cubic BaCaTi₂O₆ in Fm3̄m
functional: DFT-r2SCAN
mean atomic volume: 12 Å³ per atom

RbNa2ScF6 in P31c
functional: DFT-r2SCAN
mean atomic volume: 15 Å³ per atom

YPaO4 in R-3m
functional: DFT-r2SCAN
mean atomic volume: 13 Å³ per atom

VReBr6 in P-62m
functional: r2SCAN+U+rVV10
mean atomic volume: 28 Å³ per atom

tetragonal NaCrVF₆ in P4₂nm
functional: DFT-PBE
mean atomic volume: 13 Å³ per atom

orthorhombic PdPtS₂ in Pmmm
functional: DFT-r2SCAN
mean atomic volume: 19 Å³ per atom

MnFe4O8 in C2/m
functional: r2SCAN+U
mean atomic volume: 11 Å³ per atom

hexagonal Mg₂Mo₃O₈ in P6₃mc
functional: DFT-r2SCAN
mean atomic volume: 11 Å³ per atom
measured: volume 10.93 Å³/atom (293 K, diffraction)

tetragonal La₂Ru₂In in P4/mbm, treated as non-magnetic
functional: DFT-r2SCAN
mean atomic volume: 24 Å³ per atom

EuRh5InAs2 in P4/mmm
functional: DFT-PBE
mean atomic volume: 17 Å³ per atom

Ag2BaSnSe4 in I222
functional: DFT-r2SCAN
mean atomic volume: 29 Å³ per atom
measured: volume 27.81 Å³/atom (298 K, diffraction)

rhombohedral TlCu₃S₂ in R3̄m
functional: DFT-HSE06
mean atomic volume: 25 Å³ per atom

orthorhombic Cs₂YScO₄ in Cmc2₁
functional: DFT-PBE
mean atomic volume: 26 Å³ per atom

BiRhS in P213
functional: DFT-r2SCAN
mean atomic volume: 20 Å³ per atom

orthorhombic PbO in Pmn2₁
functional: rev-vdW-DF2
mean atomic volume: 19 Å³ per atom
measured: PbO (P4/nmm): volume 19.64 Å³/atom (2 K, diffraction)

monoclinic V₄CoOsBe₂ in Pm
functional: DFT-r2SCAN
mean atomic volume: 12 Å³ per atom

CdGeO3 ilmenite in R-3
functional: DFT-PBE
mean atomic volume: 12 Å³ per atom
measured: CdGeO3 (C2/c): volume 13.41 Å³/atom (diffraction)

Rh6Al5Si2 in R-3m
functional: DFT-r2SCAN
mean atomic volume: 14 Å³ per atom

La2SbH3 in P-3m1
functional: r2SCANh
mean atomic volume: 19 Å³ per atom

rhombohedral Li₄MgN₂ in R3̄m
functional: DFT-r2SCAN
mean atomic volume: 9 Å³ per atom

tetragonal K₃AgNiO₃ in I4mm
functional: DFT-r2SCAN
mean atomic volume: 20 Å³ per atom

tetragonal Pb₂MnFeO₆ in I4mm
functional: r2SCAN+rVV10
mean atomic volume: 12 Å³ per atom

LiBOF2 in Pna21
functional: DFT-PBE
mean atomic volume: 11 Å³ per atom

hexagonal CaCdZn in P6̄m2
functional: DFT-PBEsol
mean atomic volume: 23 Å³ per atom